compound; space group; system; functional; result; lab value
TaTi2SiC4; P3m1; (11-20) surface, 4.9 Å film; AM05; density of states within about 0.2 eV of the Fermi energy 0.198 states/eV per atom; -
SrSc4Ni5; P4/mmm; (110) surface, 9.0 Å film; r2SCAN+rVV10; density of states within about 0.2 eV of the Fermi energy 0.647 states/eV per atom; -
CoNi2Sn4; C2/m; (0 0 1) surface, 10.0 Å film; DFT (LDA); density of states within about 0.2 eV of the Fermi energy 0.608 states/eV per atom; -
CrRuIrGa; -; (110) slab, about 10 Å thick, with Mo for the outermost Cr; DFT-HSE06; "density of states within about 0.2 eV of the Fermi energy 0.267 states/eV per atom; spin polarization near the Fermi level 13.06 %; maximum local spin moment 2.698 Bohr magnetons"; -
NbIr4Al5; P4/mmm; (1 1 0) surface, 8.4 Å film; r2SCAN+SOC; density of states within about 0.2 eV of the Fermi energy 0.407 states/eV per atom; -
ZrMoSi; Pnma; (0 0 1) surface, 4.1 Å film; DFT-HSE06; density of states within about 0.2 eV of the Fermi energy 0.817 states/eV per atom; -
Y2Ni3Cu; P6_3/mmc; (10-10) surface, 13.2 Å film; DFT-HSE06; density of states within about 0.2 eV of the Fermi energy 0.474 states/eV per atom; -
TiMnSb; P4/nmm; (001) surface, 6.0 Å film; DFT-PBEsol; density of states within about 0.2 eV of the Fermi energy 0.428 states/eV per atom; -
AlB2-type YSi2; -; (10-11) surface, 10.4 Å film; DFT-PBEsol; density of states within about 0.2 eV of the Fermi energy 0.470 states/eV per atom; -
B19 TiAu; Pmma; -; DFT-PBEsol; "density of states within about 0.2 eV of the Fermi energy 0.970 states/eV per atom; average Fermi velocity 3.201 10⁵ m/s; spin polarization near the Fermi level 8.37 %; maximum local spin moment 0.431 Bohr magnetons"; ordered moment = 0.15 μB (orthorhombic Pmma, for Ti, neutron diffraction)
Ag9Cu; P4/mmm; (1 0 1) surface, 11.3 Å film; HSEsol; density of states within about 0.2 eV of the Fermi energy 0.241 states/eV per atom; -
BaIr; R-3m; -; DFT-HSE06; "density of states within about 0.2 eV of the Fermi energy 0.561 states/eV per atom; spin polarization near the Fermi level -27.53 %; maximum local spin moment 0.566 Bohr magnetons"; -